Simulation summary

At the HSE06 hybrid DFT level, Lu2SrS2H4 (space group #139) shows a volume per atom of 14.6 Å^3/atom.
At the DFT (PBEsol) level, Nb6SbAl (space group #200) shows a volume per atom of 17.5 Å^3/atom.
According to r²SCAN+D3(BJ), RbCsN3I (space group #90) has a volume per atom of 28.0 Å^3/atom.
At the r²SCAN+D3(BJ) level, Ga2Sc2LuN5 (space group #166) shows a volume per atom of 10.8 Å^3/atom.
According to MACE-MPA-0 (machine-learned potential), Li4Cs2AsSb (space group #25) has a volume per atom of 30.2 Å^3/atom.
At the HSE06 hybrid DFT level, Ni5Sc (space group #216) (-0.8% biaxial strain in the (111) plane) shows a volume per atom of 12.0 Å^3/atom. In the lab, unstrained Ni5Sc (P6/mmm) shows a volume of 12.34 Å³/atom (diffraction).
At the DFT (PBEsol) level, Na3As-type Na3P shows a volume per atom of 22.9 Å^3/atom. As measured, it has a volume of 23.32 Å³/atom (165 K, diffraction).
According to r2SCAN meta-GGA, MoTiCAs (space group #187) has a volume per atom of 13.2 Å^3/atom.
According to r²SCAN+SOC, Pt2SrBaAs2 (space group #164) has a volume per atom of 24.8 Å^3/atom.
According to r2SCAN meta-GGA, MnIr2Al3 (space group P4/mmm) (remark: doubtful) has a volume per atom of 13.5 Å^3/atom.
According to SOGGA, Sr2SbBr (space group #123) has a volume per atom of 34.2 Å^3/atom.
At the HSE06 hybrid DFT level, Ni10FeMn (space group #12) shows a volume per atom of 11.4 Å^3/atom.
At the r2SCAN meta-GGA level, ordered In0.75Ga0.25P (space group #160) shows a volume per atom of 24.4 Å^3/atom.
According to r2SCAN meta-GGA, InScLaN3 (space group #44) has a volume per atom of 14.9 Å^3/atom.
According to DFT-LDA, NaGaSTe (space group P-3m1) has a volume per atom of 24.6 Å^3/atom.
According to OFR2, Li2Zn (space group Cmcm) has a volume per atom of 15.1 Å^3/atom.
At the DFT (PBEsol) level, ordered Sr0.75Ca0.25Br2 (space group #139) (+1.5% uniaxial strain along [001]) shows a volume per atom of 31.9 Å^3/atom.
At the r2SCAN meta-GGA level, wurtzite-derived Zn2PN3 (-2% uniaxial strain along [100]) shows a volume per atom of 10.3 Å^3/atom.
At the DFT (PBEsol) level, Hg4SnS2Te3 (space group #8) shows a volume per atom of 26.9 Å^3/atom.
At the HSEsol level, Zn2Cd2MgS5 (space group #44) (-0.5% biaxial strain in the (001) plane) shows a volume per atom of 21.8 Å^3/atom.
At the HSE06 hybrid DFT level, W2InAlO8 (space group #164) shows a volume per atom of 17.0 Å^3/atom.
According to DFT-LDA, Ga6HfSc (space group #123) has a volume per atom of 16.0 Å^3/atom.
At the r2SCAN meta-GGA level, Co4WMoAl6 (space group #139) shows a volume per atom of 12.6 Å^3/atom.
At the r2SCAN meta-GGA level, ZnCu2Zr (space group #225) shows a volume per atom of 14.6 Å^3/atom. Experimentally, it has a volume of 14.75 Å³/atom (diffraction).